According to rev-vdW-DF2, fluorite-type CoSi2 (Fm-3m) (+0.8% biaxial strain in the (001) plane) has a volume per atom of 13 A^3/atom. Measurements on unstrained CoSi2 (Fm-3m) find a volume of 12.87 Å³/atom (diffraction).
According to GGA-PBEsol, InGaAl2P4 (Pm, monoclinic) has a volume per atom of 21 A^3/atom.
According to GGA-PBE, MoP (P-6m2, hexagonal) (-0.5% biaxial strain in the (0001) plane) has a volume per atom of 15 A^3/atom. As measured, unstrained MoP (P-6m2) has a volume of 14.35 Å³/atom (diffraction).
At the PBE+D3(BJ) level, ZnSnO3 (R32) shows a volume per atom of 12 A^3/atom.
According to GGA-PBE, PdAu2In3 (R3m, rhombohedral) (at 4 GPa) has a volume per atom of 22 A^3/atom.
According to optB88-vdW, SrCd (R-3m, rhombohedral) (remark: doubtful: it relaxed to a cell whose proportions differ from the given one's by over 8%) has a volume per atom of 39 A^3/atom. In the lab, SrCd (Pm-3m) shows a volume of 32.07 Å³/atom (diffraction).
At the PBE+D3(BJ) level, HfZrSnS6 (P3m1, trigonal) shows a volume per atom of 22 A^3/atom.
At the GGA-PBE level, ordered Sc0.875In0.125N (P2/m, monoclinic) (-2.4% uniaxial strain along [001]) shows a volume per atom of 12 A^3/atom.